Computed values

Task: estimate the r²SCAN+rVV10 result for ScInTe2 (R-3m).
Answer: net magnetization 0.0 μB/atom

Task: estimate the r²SCAN+U result for VWO4 (Cmmm).
Answer: G 92.1 GPa and modulus of elasticity in tension 245 GPa

Q: What does r²SCAN+U give for In3WO6 (R3) (remark: the magnetic order is undecided)?
A: The net magnetization is 0.0 μB/atom.

Q: What does r2SCAN give for CaSc2Si2 (Pmmn)?
A: The theoretical band-gap energy is 0.0 eV.

Task: estimate the HSE06 result for Sr3BiMnFeTa2O12 (Cc).
Answer: mean altermagnetic spin-splitting energy calculated with the HSE06 hybrid functional 0.066 eV

Q: What does r²SCAN+rVV10 give for Pd2SnBi2 (P21/m)?
A: The ρ is 10.99 g/cm^3, the formation energy with respect to competing phases is 20 meV/atom, the cohesive energy (E_coh) is 3.82 eV per atom and the density of states at the Fermi energy is 0.34 per eV per atom.

Q: What does HSE06 give for Ti3O5 (C2/c)?
A: The theoretical band-gap energy is 1.9 eV.
As measured, Ti3O5 (C2/m) has a band gap of 0.14 eV.

Q: What does r²SCAN+U give for the (100) surface of DyCrWO6 (Pna21)?
A: The specific surface energy is 1.4 J m-2.